Computed values

HSE06 run on CuLu2CsTeSe3 in P3m1 finished: calculated bandgap energy = 1.65 eV
HSE06 run on MgPdTe2 in P4/mmm finished: calculated bandgap energy = 0.00 eV
HSE06 run on Lu2Ca4O7 in P-1 finished: calculated bandgap energy = 5.55 eV
HSEsol run on Mg4AgP3 in Imm2 finished: calculated bandgap energy = 1.18 eV
HSE06 run on α-caesium molybdate finished: calculated bandgap energy = 6.18 eV
HSE06+D3 run on Ga2Cu2Ca2Ba2O6SeS in Pmma finished: calculated bandgap energy = 2.20 eV
HSE06 run on CaGeO3 in R-3 finished: calculated bandgap energy = 5.78 eV
r2SCAN run on Pr4Sr3O9 in C2/m (remark: 4f levels left out) finished: calculated bandgap energy = 3.11 eV
DD-RSH-CAM with spin-orbit coupling run on triclinic zinc molybdate finished: calculated bandgap energy = 7.06 eV [experiment: optical gap 3.96 eV (roughly, as the cut-off of a 2 mm thickness, at an unstated temperature, by optical transmission, on a single crystal)]
r2SCANh run on Be7Zn7AgTlS16 in Cm finished: calculated bandgap energy = 2.03 eV
r2SCAN0 run on MnY8Sr3F32 in Pm finished: calculated bandgap energy = 8.80 eV
HSE06 run on potassium metagallate (KGaO2) in I-42d finished: calculated bandgap energy = 4.84 eV
HSE06 run on Sc3AsS3 in I4_132 finished: calculated bandgap energy = 0.77 eV
HSE06+D3 run on LuAlTe3 in R3m finished: calculated bandgap energy = 1.09 eV
HSE06 run on TiMgTeO6 in P312 finished: calculated bandgap energy = 4.12 eV
G0W0 with spin-orbit coupling run on CaPbS2 in Fd-3m finished: calculated bandgap energy = 2.81 eV
r2SCAN run on Mg12GeAs3N4 in Im-3m finished: calculated bandgap energy = 0.00 eV
HSE06 run on TiNa4TeSe3 in P2_1 finished: calculated bandgap energy = 2.46 eV
r2SCAN run on NiCaSi in P4/nmm finished: calculated bandgap energy = 0.00 eV
HSE06 run on Mo2NbCuSe6 in Pm finished: calculated bandgap energy = 0.89 eV
HSE06 run on BiAsO4 in I41/amd finished: calculated bandgap energy = 4.86 eV
DD-r2SCANH with spin-orbit coupling run on pyrite-type magnesium ditelluride in Pa-3 finished: calculated bandgap energy = 1.84 eV
HSE06 run on InTb3Se6 in Pnnm (remark: 4f levels left out) finished: calculated bandgap energy = 1.37 eV
HSE06 run on Ba3Si6O12N2 in R-3 finished: calculated bandgap energy = 6.62 eV [experiment: Ba3Si6O12N2 (P-3): optical gap 5.25 eV (powder, Tauc plot with exponent 1/2, diffuse reflectance)]